Calculated properties

Q: What does r²SCAN give for the 193Ir Mössbauer spectrum of SrMnIrO6 (space group P312)?
A: The Ir quadrupole splitting is 1.48 mm/s, the electric field gradient Vzz at Ir is 9.61 ×10²¹ V/m² and the EFG asymmetry (Ir) is 0.00.

Task: estimate the r2SCAN+rVV10 result for orthorhombic cesium osmium oxide Cs2OsO5 (space group Fmm2).
Answer: magnitude of the Os quadrupole coupling constant 871 MHz and highest ν_NQR(Os) 461 MHz

Q: What does GW (G₀W₀@r2SCAN) give for monoclinic CuGaTeSe (space group Cc)?
A: The theoretical direct band gap is 1.37 eV, the theoretical band gap with SOC is 1.29 eV and the theoretical lowest direct energy gap with spin–orbit effects is 1.29 eV.
Experiment gives CuGaTeSe (I-42d) a band gap of 1.4 eV (film, optical transmittance and reflectance).

Task: estimate the r²SCAN result for orthorhombic titanium gold carbide Ti4AuC2 (space group Cmcm).
Answer: electric field gradient Vzz at Au 25.7 ×10²¹ V/m², EFG asymmetry (Au) 0.57, magnitude of the Au quadrupole coupling constant 341 MHz and highest ν_NQR(Au) 179 MHz

Q: What does r²SCAN give for cubic cobalt nickel phosphide CoNiP (space group F-43m)?
A: The ħω of the lowest plasmon is 21.84 eV.

Q: What does r2SCAN+rVV10 give for monoclinic lead indium neptunium bromide Pb2InNpBr8 (space group P2/m)?
A: The magnetization is 0.11 T.

Task: estimate the r2SCAN+U result for triclinic calcium cobalt ruthenium oxide Ca2CoRuO6 (space group P-1).
Answer: bulk-to-shear modulus ratio 2.44, P-wave velocity VP 7.29 km s⁻¹, vt 3.75 km s⁻¹, mean acoustic wave velocity 4.20 km s⁻¹, Debye temperature TD 558 K and κ_min 1.6 W m⁻¹ K⁻¹

Q: What does r2SCAN+rVV10 give for triclinic C13H5Cl4N2S (space group P-1)?
A: The minimum carbon–hydrogen bond distance d_min is 1.08 Å, the minimum carbon–nitrogen bond distance d_min is 1.33 Å, the nearest-neighbour spacing d(C–C) is 1.39 Å, the minimum nitrogen–sulfur bond distance d_min is 1.61 Å and the minimum carbon–chlorine bond distance d_min is 1.71 Å.

Q: What does r²SCAN give for the 197Au Mössbauer spectrum of La4Pd5Au2 (space group P2/m)?
A: The Au quadrupole splitting is 3.36 mm/s, the electric field gradient Vzz at Au is 30.5 ×10²¹ V/m² and the EFG asymmetry (Au) is 0.49.

Q: What does r2SCAN shifted to the HSE06 gap give for triclinic KAg2GeF8 (space group P-1)?
A: The index of refraction at 589 nm is 1.32.

Q: What does r2SCAN+rVV10 give for Pb(001) on TiN(001) (rock salt structure)?
A: The Young contact angle θY is 40 °.

Task: estimate the r2SCAN+U result for tetragonal Sr3Co2O4Cl2 (space group I4/mmm).
Answer: root-mean-square displacement of chlorine along the c axis at 298 K 0.106 Å and Cl RMS displacement ⊥ c at 298 K 0.105 Å

Task: estimate the HSE06 result for a substitutional P atom next to a substitutional P atom in cubic carbon (C) (space group Fd-3m) (remark: shallow levels aren't counted).
Answer: most positive stable charge state 2 e

Task: estimate the r²SCAN result for Gd2OsIrP2O2 (space group P-4m2).
Answer: magnitude of the Os quadrupole coupling constant 258 MHz, highest ν_NQR(Os) 129 MHz, electric field gradient Vzz at Ir 17.7 ×10²¹ V/m², EFG asymmetry (Ir) 0.00, magnitude of the Ir quadrupole coupling constant 350 MHz and highest ν_NQR(Ir) 175 MHz

Task: estimate the r²SCAN result for the 197Au Mössbauer spectrum of tetragonal intermetallic Zr2Rh2Au (space group P4/mbm).
Answer: Au quadrupole splitting 3.66 mm/s, electric field gradient Vzz at Au 34.5 ×10²¹ V/m² and EFG asymmetry (Au) 0.00

Task: estimate the r²SCAN result for rhombohedral magnesium indium iridium oxide Mg2InIrO6 (space group R3).
Answer: electric field gradient Vzz at Ir 26.2 ×10²¹ V/m² and EFG asymmetry (Ir) 0.14

Task: estimate the r²SCAN result for Mg2SeS (space group P-4m2) (remark: signs depend on the cell's orientation).
Answer: EO coefficient r51 0.09 pm/V and EO coefficient r13 0.08 pm/V

Q: What does r2SCAN+rVV10 give for Ba4AsP (space group P4/mmm)?
A: The magnetization is 0.002 T and the electron spin polarisation at εF is -13 %.

Task: estimate the HSE06+SOC result for holes in orthorhombic dicalcium stannide.
Answer: 600 K Seebeck coefficient when doped to 1e+21 carriers per cubic centimeter 28 uV/K

Task: estimate the r2SCAN with HSE06 band edges result for a La-on-Ba substitution in rhombohedral Ba2NdSbO6 (space group R-3) (defect formation energy minimized over growth conditions).
Answer: defect formation energy of the +1 charge state for EF at the valence band edge -2.25 eV and defect formation energy of the -1 charge state for EF at the valence band edge 6.57 eV

Task: estimate the r2SCAN+SOC result for monoclinic intermetallic Fe2Co8Ni (space group C2/m).
Answer: magnetic anisotropy energy density 0.066 MJ/m³, MCA energy 0.0045 meV per magnetic atom, μ₀H_a 0.082 T, magnetic hardness parameter κ 0.14 and theoretical maximum energy product 126 kJ/m³

Q: What does r2SCAN+rVV10 give for a neutral Ge-site vacancy in trigonal GeSiTe3 (space group P-31m) (Ge-rich)?
A: The formation energy of the unrelaxed defect is 1.66 eV.

Q: What does r2SCAN+rVV10 with HSE06 band edges give for tetragonal TaP(001)/tetragonal BaHfN2(001) (remark: this method failed a lab check: a barrier's change between two metals on one substrate)?
A: The n-type barrier height is 1.78 eV and the p-type barrier height is 0.36 eV.

Task: estimate the r2SCAN+U result for cubic Mn3Cr4CmO12 (space group Im-3) (at T = 300 K).
Answer: lattice thermal conductivity at a grain size of 100 nm 3.4 W m⁻¹ K⁻¹, isochoric heat capacity per unit volume 3.03 MJ/(m³ K), heat-capacity-weighted anharmonic phonon linewidth as a percentage of frequency 2.0 and cubic anharmonic force as a percentage of the harmonic force at classical thermal displacements 14